We ran r2SCAN meta-GGA on hexagonal WO3 [P6/mmm] (+1% biaxial strain in the (11-20) plane) and found that its atomic volume is 15.3 Å3/atom. When unstrained WO3 (P6/mmm) is measured, the volume is 14.99 Å³/atom (diffraction).
We ran HSE06+D3(BJ) on HfZrTaSe6 [P3m1] (+0.5% biaxial strain in the (0001) plane) and found that its calculated band gap is 0.00 eV.
We ran MS-B86bl on AgCuPd₂La₂Ca₂ [No. 8] (at 1.5 GPa) and found that its DOS within ~0.2 eV of EF is 0.663 states/eV per atom.
When beta-arsenic telluride [No. 166] (under biaxial strain of +1.5% in the (0001) plane) is calculated with r2SCAN+D3(BJ), the energy difference ΔE with respect to the unstrained lattice is 3.462 meV per atom and the mean in-plane stress (negative in compression) is 1.298 GPa.
When C₁₇H₂₂O₅S [No. 1] (at 3 GPa) is calculated with HSE06+D3(BJ), the calculated band gap is 4.53 eV.
We ran DFT (PBEsol) on AgCuNi₁₂Pd₂ [No. 65] and found that its atomic volume is 11.4 Å3/atom.
When InAuGeSe₂S₂ [No. 5] is calculated with r2SCAN meta-GGA (remark: doubtful), the mh* (harmonic average over directions) is 1.261 m_0.
When Sc₅SiTe₄ [No. 87] (under biaxial strain of +3% in the (001) plane) is calculated with DFT-LDA, the DOS within ~0.2 eV of EF is 0.646 states/eV per atom.
When Ag₃PdSr₄ [No. 166] is calculated with r2SCAN+rVV10, the DOS within ~0.2 eV of EF is 0.667 states/eV per atom.
When Hf₄BaO₉ [No. 59] is calculated with r2SCAN meta-GGA, the crystal density is 7.935 g/cc, the average nearest-neighbor distance ⟨dNN⟩ is 2.045 Å, the a-axis lattice constant is 3.965 Å, the b is 15.70 Å, the unit-cell edge length c is 6.691 Å and the mean bond length between the Hf site and its 6 nearest neighbours is 2.088 Å.
When C₄H₃N₃ [No. 7] (at 6 GPa) is calculated with rVV10, the lowest Γ-point phonon frequency excluding acoustic modes (imaginary reported as negative) is 85.77 1/cm.
We ran HSE06 hybrid DFT on MoNb₂Al [No. 225] and found that its DOS within ~0.2 eV of EF is 0.821 states/eV per atom and its Fermi velocity averaged over the Fermi surface is 4.076 10⁵ m/s.
When ordered GaSe₀.₅S₀.₅ [No. 187] is calculated with DFT-LDA, the atomic volume is 22.3 Å3/atom.
We ran r2SCAN meta-GGA on Sc₅RbTe₄Se₄ [No. 8] (under biaxial strain of +2.4% in the (001) plane) and found that its longest Rb–X distance (X = first-shell neighbor) is 4.447 Å and its strain along the (001) plane normal is -1.703 %.
When NiCu₃Ti₁₂ [No. 139] (+2% [110] uniaxial strain) is calculated with r2SCAN meta-GGA, the atomic volume is 15.6 Å3/atom.
When CuCo5Ge3 [P63/mcm] is calculated with PET-OMat-S (machine-learned potential), the elastic modulus C44 is 34.40 GPa, the Poisson's ratio (Hill) is 0.369, the speed of sound (longitudinal, polycrystalline) is 5.273 km/s, the speed of sound (shear waves, polycrystal) is 2.401 km/s and the Debye temperature derived from elastic moduli is 354.3 K.